Sc4InAl3N8 [C2/m], -0.5% uniaxial strain along [100] | DFT-PBE | longest distance from Al to its first shell of neighbours 2.287 Å | mean transverse strain 0.129 %
orthorhombic Pt4Co2Ge3 [Amm2, #38], (001)-plane biaxial strain: +1% | LAK | density of states within about 0.2 eV of the Fermi level 0.329 states/eV per atom | spin polarisation near the Fermi level -35.31 % | largest spin moment on one atom 1.600 μB
orthorhombic Nb2Ti6Si7Ge [Pmmm, #47], at 2 gigapascals | optB88-vdW | volume 15 Å³ per atom
Mo2Ta2Se3Te5, sheet, on the lattice of Mo2V2Se3Te5 | DFT-PBEsol (remark: doubtful) | work function 4.6 eV
monoclinic Ni2Cu3 [C2/m, #12], (001)-plane biaxial strain: -2.4% | PET-OMat-S (machine-learned potential) | energy relative to the unstrained cell 10.74 meV/atom | mean in-plane stress, positive in tension -6.593 GPa
MnVCS [P3m1], +2.4% biaxial strain in the (0001) plane | DFT-PBEsol | strain normal to the (0001) plane -0.928 %
Bi2Se3, ultrathin sheet | PBE+D3+SOC (remark: doubtful: it includes the strain energy of another functional's geometry) | energy of formation -0.3 eV per atom
half-Heusler MgAuSn [F-43m], at 6 GPa | PBE+D3(BJ) | volume 21 Å³ per atom [observed: MgAuSn (F-43m) at ambient pressure: volume = 21.95 Å³/atom (diffraction)]
tetragonal Ru4Pt2NiAl7 [P4mm, #99], uniaxial strain ∥ [110]: +1.2% | DFT (LDA) | density of states within about 0.4 eV of the Fermi level 0.449 states/eV per atom
Hf8C5 [R-3m], +1% biaxial strain in the (0001) plane | DFT-r2SCAN | calculated band gap 0.0 eV
B2 ZnAg | DFT-PBE | density of states within about 0.2 eV of the Fermi level 0.250 states/eV per atom | mean Fermi velocity 14.02 10⁵ m/s | shear modulus (Hill average) 22.88 GPa | Young's modulus (Hill average) 63.41 GPa | elastic constant C11 98.96 GPa | elastic constant C12 89.07 GPa [observed: C11 = 101.9 GPa (ultrasonic pulse-echo data of Matsuo 1980)]
AlB2-type TaB2 | PET-OMAD-S (machine-learned potential) (remark: without LO-TO splitting) | top optical phonon 777 cm⁻¹
monoclinic YInSi2O7 [C2, #5] | DFT-PBE | hole mass (harmonic mean over directions) 2.529 m_e
tetragonal Y2Ti2O3S3 [P-4m2, #115], at 2.5 gigapascals | DFT-PBEsol | volume 16 Å³ per atom
monoclinic CsH2SbO4 [P2_1, #4], -2.25% equibiaxial strain in (001), other strain components zero | PBE+D3 (remark: doubtful) | hole mass (harmonic mean over directions) 7.511 m_e
cubic SrZrO3 | LAK | volume 15 Å³ per atom [observed: SrZrO3 (Pnma): volume = 13.79 Å³/atom (diffraction)]
orthorhombic GeSnO4 [Cmmm, #65], uniaxial strain ∥ [010]: -1.5% | HSE06@PBE | calculated smallest direct gap 2.842 eV
TaW2S5Se, sheet | optB88-vdW | density of states within about 0.2 eV of the Fermi level 0.308 states/eV per atom
tetragonal MoCSi [I4mm, #107], (001)-plane biaxial strain: +1% | DFT-PBEsol | volume 12 Å³ per atom
trigonal MgHgZn2S4 [P3m1, #156] | PET-OMat-S (machine-learned potential) | elastic constant C44 21.18 GPa
triclinic CaGe2O5 | revPBE+D3(BJ) | mean electron mass 0.34 electron masses
perovskite SrBiO3, +4.5% equibiaxial strain in (001), other strain components zero | HSE06@PBE | calculated band gap 1.0 eV
tetragonal Pb2ZrHfO6 [P4/mmm, #123], at 6 gigapascals | DFT-PBE | change in volume -3.419 %
hexagonal AgAs [P6_3/mmc, #194] | DFT-PBEsol | density of states within about 0.2 eV of the Fermi level 0.430 states/eV per atom | mean Fermi velocity 7.253 10⁵ m/s